First-principles data

1. PbTa2O6 (P4/mmm): r2SCAN meta-GGA volume 14 Å³ per atom
2. Hf4AgN2S (P-6m2): HSE06 hybrid DFT density of states within about 0.2 eV of the Fermi level 0.338 states/eV per atom
3. SrTiNb2O8 (strontium titanium niobium oxide) (C2/m): DFT (PBEsol) elastic Debye temperature 352.6 K
4. NaAgLiSb (sodium silver lithium antimonide) (P6_3mc), +1% biaxial strain in the (0001) plane: WC calculated band gap 0.0 eV
5. PtAu2 intermetallic (C2/m), +2.4% uniaxial strain along [100], other dimensions held: EAM (force field) lowest optical phonon at the zone centre (negative if imaginary) 47.70 cm⁻¹
6. LiScRhSb (lithium scandium rhodium antimonide) (F-43m): PET-MAD-S 1.6 (machine-learned potential) formation energy -0.9 eV per atom
7. CsNaPdH2 (cesium sodium palladium hydride) (I4mm), +1.5% biaxial strain in the (001) plane, other dimensions held: r2SCAN+D3(BJ)-ATM (remark: without LO-TO splitting) highest zone-center phonon frequency 1766 cm⁻¹
8. YNi2SiP (I4mm): RPA@r2SCAN formation energy -1.0 eV per atom
9. MoW3N8 (P-6m2): r2SCAN meta-GGA density 11.06 g/cm³, mean distance to the nearest neighbour 1.636 Å, lattice constant a 5.819 Å, lattice constant c 3.888 Å, mean distance from Mo to its 6 nearest neighbours 2.098 Å, mean distance from W to its 6 nearest neighbours 2.083 Å
10. Zn4STe3 (I-42m): r2SCAN+D4+SOC formation energy -0.6 eV per atom
11. Ba2CdAs2 (barium cadmium arsenide) (Cmc2_1): HSE06 hybrid DFT volume 33 Å³ per atom [experiment: volume = 32.18 Å³/atom (150 K, diffraction)]
12. Ba2ReH7 (barium rhenium hydride) (Cm), +0.8% biaxial strain in the (001) plane: r2SCAN meta-GGA (remark: without LO-TO splitting) highest zone-center phonon frequency 1998 cm⁻¹